monoclinic VTa3O10 (Pm), +2% axial strain in the [100] direction
functional: r2SCAN
volume: 13.6 Å³ per atom

orthorhombic SnGeSe2 (Cmc2_1)
functional: rev-vdW-DF2
volume: 25.7 Å³ per atom

TiPtSi (Pnma), +0.8% biaxial strain in the (001) plane
functional: PET-OMAD-S (machine-learned potential)
volume: 14.7 Å³ per atom

Ca2SbF (R-3m)
functional: PBE
volume: 25.3 Å³ per atom

cubic RuHfSi (F-43m)
functional: PBE
volume: 18.4 Å³ per atom

cubic C (carbon) (Fd-3m), (111)-plane biaxial strain: +1.5%
functional: non-SCC DFTB (tight binding)
volume: 5.8 Å³ per atom
experimental value: unstrained C (Fd-3m): volume = 5.67 Å³/atom (293 K, diffraction)

monoclinic Ge4SSe3 (Pm), (001)-plane biaxial strain: -3%
functional: LDA
volume: 20.2 Å³ per atom

trigonal ZnSiP2 (zinc silicon phosphide) (P3m1)
functional: PET-OMat-S (machine-learned potential)
volume: 19.6 Å³ per atom

BaPbZr2O6 (P4/mmm), at 3 GPa
functional: PBEsol
volume: 14.2 Å³ per atom

monoclinic TiSnS2Te2 (Pm)
functional: optB88-vdW
volume: 27.6 Å³ per atom

monoclinic CdLiN (P2_1/c)
functional: SevenNet-l3i5+D3(BJ) (machine-learned potential)
volume: 13.4 Å³ per atom

Sc2AlGa3N6 (Cm)
functional: PBE
volume: 10.7 Å³ per atom